r²SCAN+rVV10 run on C2F2Ge5 (P-1, triclinic) finished: atomic volume = 17.6 Å^3/atom
r²SCAN+rVV10 run on CoNiTe3 (R-3m, rhombohedral) finished: atomic volume = 21.9 Å^3/atom
r²SCAN+rVV10 run on lanthanum orthoantimonate (P2_1/c, monoclinic) finished: atomic volume = 14.5 Å^3/atom
r²SCAN run on MgS4Zn3 (C2, monoclinic) finished: atomic volume = 17.8 Å^3/atom
r²SCAN+U+rVV10 run on Ta2VO7 (Cmmm) finished: atomic volume = 12.4 Å^3/atom
r²SCAN run on GeO4Ta (C2/c, monoclinic) finished: atomic volume = 11.6 Å^3/atom
GGA-PBEsol run on Fe4NbZr (F-43m, cubic) finished: atomic volume = 13.2 Å^3/atom
r²SCAN+U run on MoO3Y (R3c, rhombohedral) finished: atomic volume = 13.0 Å^3/atom
r²SCAN run on MgN4Nb2 (R-3m, rhombohedral) finished: atomic volume = 10.4 Å^3/atom
r²SCAN run on GaO2Si (R-3m, rhombohedral) finished: atomic volume = 13.0 Å^3/atom
r²SCAN+rVV10 run on O5Ru2Y (P-1, triclinic), non-spin-polarized finished: atomic volume = 11.3 Å^3/atom
r²SCAN run on Al12Be2Na2Ni7O36Y (Pm, monoclinic) finished: atomic volume = 9.2 Å^3/atom
r²SCAN run on CoHfV2 (Cm, monoclinic) finished: atomic volume = 14.5 Å^3/atom
r²SCAN run on Sr3NiZn2Sb4 (P21/m) finished: atomic volume = 29.0 Å^3/atom
r²SCAN run on Ge3La2V2 (Cmcm, orthorhombic) finished: atomic volume = 21.8 Å^3/atom
r²SCAN run on rock-salt LaSb (Fm-3m) finished: atomic volume = 35.3 Å^3/atom [measured: volume 34.17 Å³/atom (diffraction)]
r²SCAN+rVV10 run on PSe2 (P21) finished: atomic volume = 25.2 Å^3/atom
r²SCAN run on Cu5Zr3 (P2_1, monoclinic) finished: atomic volume = 15.8 Å^3/atom
r²SCAN run on scandium orthoborate (Cmcm, orthorhombic) finished: atomic volume = 10.4 Å^3/atom [measured: ScBO3 (R-3c): volume 9.93 Å³/atom (diffraction)]
r²SCAN+rVV10 run on Cu2HgO4 (P-1, triclinic), non-spin-polarized finished: atomic volume = 12.9 Å^3/atom
r²SCAN run on MoO6Zn3 (C2, monoclinic) finished: atomic volume = 11.5 Å^3/atom
r²SCAN run on CaO5Sc2Sr (P4/mmm, tetragonal) finished: atomic volume = 13.7 Å^3/atom
r²SCAN run on Cu3GaO3 (P1, triclinic) finished: atomic volume = 10.9 Å^3/atom
r²SCAN+rVV10 run on BiScSe3 (P2_1/m, monoclinic) finished: atomic volume = 28.2 Å^3/atom
r²SCAN run on Ca3La2N4 (P-3m1) finished: atomic volume = 18.6 Å^3/atom
r²SCAN run on CuSc2S4 (Fd-3m) finished: atomic volume = 20.0 Å^3/atom
r²SCAN+rVV10 run on Sb4As2Te3 (P-1) finished: atomic volume = 30.3 Å^3/atom
r²SCAN+rVV10 run on Y2VTe5 (P-1) finished: atomic volume = 31.7 Å^3/atom
r²SCAN run on scandium monoantimonide (P6_3/mmc, hexagonal) finished: atomic volume = 25.7 Å^3/atom [measured: ScSb (Fm-3m): volume 25.05 Å³/atom (diffraction)]
r²SCAN+rVV10 run on Ba3Mn4Zn4As4Te5 (P42/mmc) finished: atomic volume = 26.4 Å^3/atom
r²SCAN run on AgAu2O4 (Cmmm, orthorhombic) finished: atomic volume = 15.6 Å^3/atom
r²SCAN+rVV10 run on B3S6Sc (P321, trigonal) finished: atomic volume = 22.5 Å^3/atom